Calculated properties

According to rev-vdW-DF2, a nanosheet of lead mercury selenide (PbHgSe2) [No. 160] (3-layer) has a calculated band gap E_g of 0.00 eV.
According to r²SCAN, a neutral Si monovacancy (V_Si) (site 5 of 7) in SnSi7C8 [No. 6] (32-atom simulation cell, with respect to the elemental phases) has a defect formation energy of 6.66 eV.
According to r²SCAN, the (10-10) facet of hcp Cu [No. 194] (6.6 Å thick film) has a calculated band gap E_g of 0.00 eV. As measured, bulk Cu (phase not stated) has a band gap of 0 eV (a metal, no gap).
According to PET-OMat-S (machine-learned potential), SnGe2Si7C2 [Cm] has a Voigt–Reuss–Hill shear modulus of 55.78 GPa, a modulus of elasticity (Hill average) of 138.8 GPa, a highest Γ-point phonon frequency of the simulation cell of 634.9 1/cm, a Poisson's ratio (Voigt–Reuss–Hill average) of 0.244, a polycrystalline longitudinal sound velocity of 6.649 km s⁻¹ and a polycrystalline transverse sound velocity of 3.868 km s⁻¹.
At the HSE level, the (0001) surface of AlP [R-3m] (19.7 Å film) shows a calculated band gap E_g of 0.00 eV. When bulk AlP (F-43m) is measured, the band gap is 2.45 eV (300 K, indirect absorption edge).
According to HSE, rhombohedral CrBr3 has a calculated band gap E_g of 2.89 eV. Measurements on it find an optical gap of 1.68 eV (4.2 K, optical absorption).
According to r2SCANh, a neutral Si monovacancy (V_Si) in YScSi2O7 [No. 5] (33-site supercell) (remark: doubtful: the run may have ended in a false, metastable or unconverged electronic or spin state) has a calculated maximum bandgap in the neighbourhood of the Fermi energy of 2.939 eV, a calculated ε(lowest unoccupied) − ε(highest occupied) of 1.721 eV, a net magnetic moment of the simulation cell (spin only) of 4 μB and a largest atomic spin magnetic moment of 1.354 μB.
At the GGA-PBE level, the (110) surface of WAs2 [C2/m] (6.2 Å film) shows a specific surface energy of 1.00 J/m^2.
According to GGA-PBEsol, a neutral Al monovacancy (V_Al) (next to 3 As and 1 P) in Al2PAs [No. 160] (biaxial ε_∥ = +1% in (0001) ({111} in cubic indices), 64 atoms/cell) has a mean outward NN displacement Δr around the defect of -0.187 Å and a max. displacement of host atoms of 0.234 Å.
At the r²SCAN level, the (10-10) facet of wurtzite AlN (10.8 Å thick film) shows a valence band maximum below the vacuum level of 5.82 eV. In the lab, AlN (P63mc) shows an ionisation energy of 9.5 eV (air-exposed epitaxial film, unchanged after sputter and anneal, synchrotron ARUPS).
According to PET-MAD-S 1.6 (machine-learned potential), InGaSbBi [No. 160] has a Voigt–Reuss–Hill shear modulus of 21.70 GPa, a modulus of elasticity (Hill average) of 54.97 GPa, a stiffness matrix element C11 of 70.40 GPa, a stiffness matrix element C12 of 24.70 GPa, a stiffness matrix element C13 of 21.06 GPa and a stiffness matrix element C33 of 78.96 GPa.
According to GGA-PBE, TiTaSiGe [No. 31] has a formation energy from the elements of -0.33 eV atom⁻¹.
According to GGA-PBE, a neutral Y-on-La antisite defect (Y_La) in lanthanum yttrium oxide (LaYO3) [No. 156] (30-atom simulation cell, with respect to the elemental phases) has a defect formation energy of -0.34 eV.
According to GGA-PBEsol, MgInPO5 [P21/c] (remark: doubtful) has a m_h* (harmonic average over directions) of 4.118 m₀.
According to GGA-PBEsol, the (110) facet of B1 InN (11.5 Å thick film) has a specific surface energy of 1.69 J/m^2.
At the PET-OMat-S (machine-learned potential) level, Al6Co2Ni intermetallic [No. 162] shows a formation energy from the elements of -0.24 eV atom⁻¹.
According to GGA-PBE, Sn substituting for Al (site 2 of 3) in Ga3Al3As5Sb [P3m1] (1 in 12) (remark: doubtful) has an energy of substitution of 1.24 eV.
According to vdW-DF-cx, the (010) facet of tungsten molybdenum silicide (W3MoSi8) [No. 71] (7.9 Å thick film) has a work function of 4.51 eV.
According to GGA-PBEsol, a neutral Zr monovacancy (V_Zr) in magnesium zirconium oxide (Mg2ZrO4) [No. 74] (28-site supercell) has a mean outward NN displacement Δr around the defect of 0.204 Å and a max. displacement of host atoms of 0.254 Å.
According to GGA-PBEsol, the (110) facet of Fe2CoPd intermetallic [No. 123] (7.6 Å thick film) (remark: doubtful) has a spin polarization ratio near the Fermi energy of -54.41 %.
At the PBE+D3(BJ) level, a neutral vanadium-on-W antisite defect in tungsten vanadium sulfide (WVS4) [No. 187] (24-site supercell) shows a mean outward NN displacement Δr around the defect of -0.052 Å and a max. displacement of host atoms of 0.052 Å.
At the rSCAN level, a neutral N interstitial in Sn3Ge3N8 [R-3m] (28-atom cell) (remark: doubtful) shows a net magnetic moment of the simulation cell (spin only) of 0.361 μB and a largest atomic spin magnetic moment of 0.129 μB.
According to GGA-PBE, the (11-20) surface of MgHgSeTe [R3m] (4.4 Å film) has an electron affinity χ of 3.35 eV.
At the GGA-PBEsol level, a neutral Si-on-Hf antisite defect (Si_Hf) in FeB-type HfSi (Si-rich environment, 32 atoms per supercell) shows a defect formation energy of 2.16 eV.
At the GGA-PBEsol level, the (11-20) facet of tantalum tungsten nitride (TaWN2) [No. 156] (6.1 Å thick film) shows a specific surface energy of 1.47 J/m^2.
According to DFT-LDA, the (11-20) facet of indium gallium aluminum arsenide (In2Ga2AlAs5) [No. 160] (4.1 Å thick film) has a valence band maximum below the vacuum level of 5.33 eV.
At the GGA-PBEsol level, the (001) facet of SiGe [No. 15] (slab thickness 11.1 Å, H-passivated) shows a film thickness t between the outermost non-hydrogen atom centers of 9.543 Å and a shortest distance between non-H atoms of 2.338 Å.
According to HSEsol, the (100) surface of Na4MgTe2Cl2 [I4/mmm] (11.8 Å film) has a calculated smallest direct gap of 2.598 eV.
At the GGA-PBE level, the (100) facet of Pd2GeSi [No. 31] (3.5 Å thick film) (remark: doubtful: it includes the strain energy of another functional's geometry) shows a specific surface energy of 1.20 J/m^2.
According to revPBE+D3(BJ), indium gallium aluminum nitride (InGa3Al2N6) [No. 156] has a calculated maximum bandgap in the neighbourhood of the Fermi energy of 0.977 eV and a calculated ε(lowest unoccupied) − ε(highest occupied) of 0.977 eV.
According to PET-OMat-S+D3(BJ) (machine-learned potential), Ga4TeSe2S [No. 156] has an incompressibility of 30 GPa.
According to GGA-PBE, a (001) slab of TiCu intermetallic (approx. thickness 12 Å, Ni instead of the outermost Ti) has a work function of 4.62 eV.